Task: estimate the PBE+D3(BJ) result for the point defect Cl_S (site 5 of 5) in monoclinic ordered MoS1.25Se0.75 (space group Pm, no. 6) (10% Cl-doped).
Answer: a 5.521 Å, unit-cell parameter b 3.192 Å, c 12.34 Å, mean dopant–neighbour distance over the 3 closest atoms 2.495 Å and relative change in volume per atom -0.276 %

Q: What does PBE give for the point defect Ta_W in cubic TiWCu4 (space group F-43m, no. 216) (25% Ta-doped)?
A: The a is 6.864 Å, the mean dopant–neighbour distance over the 16 closest atoms is 2.897 Å and the relative change in volume per atom is 0.991 %.

Task: estimate the LDA result for tetragonal Ni6GaSi (space group P4/mmm, no. 123).
Answer: a 3.459 Å, c 6.917 Å, theoretical density 9.026 g cm⁻³, mean NN distance 2.418 Å and average distance from Ga to its 12 nearest neighbors 2.471 Å

Q: What does PBEsol give for CuAlGeSe4 (space group I-4)?
A: The a is 5.465 Å and the c is 10.65 Å.
Experiment gives it a = 5.565, c = 10.682 Å (295 K, powder X-ray diffraction).

Q: What does PBEsol give for Zn substituting for Ga (site 2 of 2) in BaGa2 (space group P4/nmm) (1 in 16)?
A: The a is 4.575 Å, the c is 7.698 Å, the mean dopant–neighbour distance over the 4 closest atoms is 2.663 Å and the relative change in volume per atom is -0.388 %.

Task: estimate the PBEsol result for a (001) film of LuS (about 11 Å thick).
Answer: a 3.753 Å, mean NN distance 2.619 Å and vertical height h between the lowest and highest atoms 8.391 Å

Task: estimate the PBEsol result for the point defect P_B (site 1 of 3) in hP12-WB2 (substitution level 1/32).
Answer: a 3.015 Å, c 14.03 Å, mean dopant–neighbour distance over the 3 closest atoms 1.997 Å and relative change in volume per atom 1.334 %

Task: estimate the PBEsol result for SnPb2SiCGe3 (space group Amm2).
Answer: a 3.991 Å, unit-cell parameter b 8.291 Å, c 11.86 Å, theoretical density 6.697 g cm⁻³, mean NN distance 2.350 Å and shortest interatomic distance d_min 2.310 Å

Task: estimate the r2SCAN result for orthorhombic NbMoN2 (space group Pmm2, no. 25).
Answer: a 2.855 Å, unit-cell parameter b 2.907 Å and c 5.037 Å

Task: estimate the r2SCAN result for monoclinic Hg4TiGeSe8 (space group C2, no. 5).
Answer: a 8.186 Å, unit-cell parameter b 11.54 Å and c 8.197 Å

Q: What does PBE+D3(BJ) give for tetragonal ordered Cd0.25Hg0.75I2 (space group P-42m, no. 111)?
A: The a is 6.230 Å and the c is 12.42 Å.

Q: What does PBE give for S substituting for Sb in Ga2PSb (space group P3m1) (1 in 9)?
A: The a is 4.116 Å, the c is 6.797 Å, the mean dopant–neighbour distance over the 4 closest atoms is 2.516 Å and the relative change in volume per atom is -1.278 %.